Simulation summary

Formula & Space group & Theory & E$_{f}$ [eV/atom] & measured \\
\hline
Th2HTe3 & Ibam & DFT (r2SCAN) & -1.1 & - \\
hexagonal niobium diboride & - & DFT (PBEsol) & -0.8 & formation enthalpy = -198 kJ/mol (298 K, calorimetry) \\
trigonal Sr$_{3}$Mg$_{8}$V(PO$_{4}$)$_{8}$ & P$\bar{3}$, no. 147 & PBE0 & -2.8 & - \\
3R-molybdenum diselenide & R3m, no. 160 & DFT (r2SCAN) & -0.8 & MoSe2 (P63/mmc): formation enthalpy = -234.2 kJ/mol (powder, 298.15 K, fluorine-combustion calorimetry) \\
triclinic Zr$_{15}$TaO$_{32}$ & P1, no. 1 & DFT (r2SCAN) & -3.7 & - \\
ZrTi2N3 & Immm & DFT (r2SCAN) & -1.9 & - \\
SrAg6O4 & Pnna & DFT (r2SCAN) & -0.7 & - \\
Ni34Mn3O40 & I4/mmm & r2SCAN+U & -1.3 & - \\
Pd2AgBi & Fm-3m & r2SCAN+rVV10 & -0.2 & - \\
rhombohedral SrSnSb$_{2}$ & R$\bar{3}$m, no. 166 & r2SCAN+rVV10 & -0.4 & - \\
monoclinic Tb$_{4}$Pt$_{3}$Zn & Pm, no. 6 & DFT (r2SCAN) & -1.2 & - \\
monoclinic Cu$_{2}$ZnSiSe$_{2}$S$_{2}$ & C2, no. 5 & r2SCAN+rVV10 & -0.6 & - \\